{"formula": "Rh5CdZnIn37", "sg": "P1", "xc": "r²SCAN", "enthalpy of formation [eV per atom]": -0.16}
{"formula": "Li5PaO5", "sg": "C2/m", "xc": "r²SCAN", "enthalpy of formation [eV per atom]": -2.63}
{"formula": "MoB", "sg": "#62", "xc": "r²SCAN", "enthalpy of formation [eV per atom]": -0.48, "measured": "MoB (I41/amd): formation enthalpy -104 kJ/mol (at 298 K)"}
{"formula": "CsInTe2", "sg": "#140", "xc": "r²SCAN+rVV10", "enthalpy of formation [eV per atom]": -0.92}